DFT-PBEsol predicts that InN<sub>2</sub>SiTi<sub>4</sub> (space group P-6m2) has a N(E) within ~0.2 eV of E<sub>F</sub> of 0.517 states/eV per atom, a VRH shear modulus G of 97.62 GPa, an E<sub>VRH</sub> of 245.9 GPa, a single-crystal elastic constant C11 of 274.1 GPa, a single-crystal elastic constant C12 of 98.14 GPa and a single-crystal elastic constant C13 of 126.1 GPa.
DFT-PBEsol predicts that PNS (space group I212121) has an average volume per atom of 17.0 Å³/atom.
DFT-r2SCAN predicts that F<sub>6</sub>HgNi (space group R-3) has a frequency of the lowest Γ-point optical mode (negative values denote imaginary frequencies) of 111.2 1/cm, a mean clamped-ion dielectric constant of 4.175 and a long-wavelength index of refraction (isotropic average) of 2.043.
DFT-HSE06 gives Bi<sub>3</sub>GaZr<sub>2</sub> (space group P-4m2) an average volume per atom of 24.1 Å³/atom.
DFT-r2SCAN gives C<sub>5</sub>GeSn<sub>2</sub> (space group Pm) a frequency of the lowest Γ-point optical mode (negative values denote imaginary frequencies) of 42.80 1/cm.
DFT-HSE06 predicts that Al<sub>3</sub>AsInP<sub>3</sub> (space group P3m1) (constrained to the InAl<sub>3</sub>P<sub>3</sub>Sb lattice) has a calculated lowest direct band-gap energy E<sub>dir</sub> of 2.179 eV.
DFT-PBEsol gives MgTiAg4 (space group Cmmm) an average volume per atom of 16.7 Å³/atom.
DFT-PBEsol gives AgGaTe<sub>2</sub> (space group I-42d) (+2.4% shear, axes [100] and [001]) a frequency of the lowest Γ-point optical mode (negative values denote imaginary frequencies) of 31.04 1/cm.
DFT-r2SCAN gives Co<sub>2</sub>In<sub>2</sub>Ni (space group R3m) (constrained to the Co<sub>2</sub>NiAl<sub>2</sub> lattice) a N(E) within ~0.2 eV of E<sub>F</sub> of 0.791 states/eV per atom, a spin polarization around the Fermi energy of -54.86 % and a maximum site-projected spin moment of 1.443 μB.
DFT-HSE06 predicts that CsRbLi2Se2 (space group P4mm) has a frequency of the lowest Γ-point optical mode (negative values denote imaginary frequencies) of 58.84 1/cm.
MACE-MPA-0+D3(BJ) (machine-learned potential) gives BaHPZn (space group P3m1) a bulk modulus B of 58 GPa.
DFT-PBEsol gives B2 RuAl (space group Pm-3m) an average volume per atom of 13.2 Å³/atom. Experiment gives it a volume of 13.39 Å³/atom (diffraction).